First-principles data

crystal, space group, system, expt., method, volume [Å³/atom]
monoclinic ZrO2, "P21/c, monoclinic", -, volume = 11.72 Å³/atom (diffraction), HSE, 11.7
Pb2Sn3HgTe6, C2/m, -0.8% uniaxial strain along [010], -, PET-MAD-S 1.6 (machine-learned potential), 32.8
Co7Ti3, "C2/m, monoclinic", at p = 10 GPa, -, MEAM (force field), 11.3
C8H7BrO2, "P-1, triclinic", -, "volume = 10.70 Å³/atom (173 K, diffraction)", r2SCAN+D4, 10.5